{"formula": "TiCoCuIr", "sg": "F-43m", "xc": "DFT-r2SCAN", "remark": "doubtful", "density [g/cm³]": 11.40, "mean distance to the nearest neighbour [Å]": 2.579, "lattice constant a [Å]": 5.955, "mean distance from the Ir site to its 8 nearest neighbours [Å]": 2.579}
{"formula": "LaRuC2", "sg": "Cmcm", "case": "shear strain of +4.5% between the [001] and [100] directions", "xc": "DFT-PBEsol", "density of states within about 0.2 eV of the Fermi level [states/eV per atom]": 0.544, "energy relative to the unstrained cell [meV/atom]": 11.49, "shear stress [GPa]": 5.856}
{"formula": "Ba2RuFeO6", "sg": "Fm-3m", "xc": "DFT-PBEsol", "volume [Å³/atom]": 12.6}
{"formula": "V2Mo5", "sg": "C2/m", "xc": "DFT-HSE06", "bulk modulus [GPa]": 270}
{"formula": "Nb2Au3", "sg": "I4/mmm", "xc": "r2SCAN-L", "density of states within about 0.2 eV of the Fermi level [states/eV per atom]": 0.717}
{"formula": "TaNb3Pd2Si4", "sg": "Cm", "xc": "DFT-HSE06", "calculated band gap [eV]": 0.00}
{"formula": "NaAu3MnTe4", "sg": "P-43m", "xc": "DFT-HSE06", "remark": "doubtful", "density of states within about 0.2 eV of the Fermi level [states/eV per atom]": 0.350}
{"formula": "ordered HfS1.5Te0.5", "sg": "P3m1", "xc": "rev-vdW-DF2", "density of states within about 0.2 eV of the Fermi level [states/eV per atom]": 0.242, "shear modulus (Hill average) [GPa]": 24.64, "Young's modulus (Hill average) [GPa]": 60.63, "elastic constant C11 [GPa]": 118.4, "elastic constant C12 [GPa]": 23.33, "elastic constant C13 [GPa]": 12.52}
{"formula": "Ca2Au2GaSn3", "sg": "Cm", "case": "under an applied pressure of 0.5 GPa", "xc": "HSE12s", "calculated band gap [eV]": 0.00}
{"formula": "CsYHgSe3", "sg": "Cmcm", "case": "+1.5% uniaxial strain along [010]", "xc": "PET-OMAD-S+D3(BJ) (machine-learned potential)", "energy relative to the unstrained cell [meV/atom]": 0.602, "uniaxial stress, positive in tension [GPa]": 0.469}
{"formula": "Sc4SbTe4", "sg": "C2/m", "case": "+2% strain applied along the [001] axis", "xc": "DFT-r2SCAN", "density of states within about 0.2 eV of the Fermi level [states/eV per atom]": 0.330, "energy relative to the unstrained cell [meV/atom]": 2.125, "uniaxial stress, positive in tension [GPa]": 1.202}
{"formula": "RbKCl2F12", "sg": "R-3", "case": "-2% (11-20) biaxial strain", "xc": "DFT-r2SCAN", "volume [Å³/atom]": 14.0}
{"formula": "ordered HfS0.5Se1.5", "sg": "Pm", "xc": "MN12-L", "calculated smallest direct gap [eV]": 1.186, "experiment": "HfS0.5Se1.5 (alloy, P-3m1): band gap = 1.35 eV (300 K, optical absorption edge)"}
{"formula": "Nb3Mo3SnGe", "sg": "R3", "xc": "vdW-DF3-opt1", "volume [Å³/atom]": 16.5}
{"formula": "TaPdNi2", "sg": "P4/mmm", "xc": "WC", "calculated band gap [eV]": 0.00}
{"formula": "anorpiment (As2S3)", "sg": "P-1", "xc": "DFT (LDA)", "calculated band gap [eV]": 1.64, "experiment": "As2S3 (amorphous): optical gap = 2.32 eV (300 K, liquid quenched)"}